Al5InTeSe3S2, sheet by PBEsol (remark: doubtful) => ionization potential 5.47 eV
InGaS2 [P6_3mc], point defect Zn_In, 1/8 substitution by PET-OMat-S+D3(BJ) (machine-learned potential) => substitution energy 0.39 eV
hcp aluminum [P6_3/mmc], point defect N_i^{0}, -2.4% biaxial strain in the (0001) plane, 36-atom supercell by PBE => mean density of states in a window of roughly ±0.4 eV centred on EF 0.394 states/eV per atom
Zr2Mo2C3Si [P6_3mc] by optB88-vdW => mean density of states in a window of roughly ±0.4 eV centred on EF 0.387 states/eV per atom
TaNbN [P4/nmm], (100) surface, 7.9 Å film by r²SCAN => electron work function 3.59 eV
Co2NiSi6(100) surface [Immm], 7.6 Å slab by PBE => mean density of states in a window of roughly ±0.2 eV centred on EF 0.542 states/eV per atom
SrCaZr2Nb4O16 [C2] by WC => harmonic mean of the directional hole effective masses 1.874 m₀
nickel monoaluminide [R-3m] by MACE-MPA-0 (machine-learned potential) => volume 12.5 Å³/atom [lab value: NiAl (Pm-3m): volume 11.96 Å³/atom (diffraction)]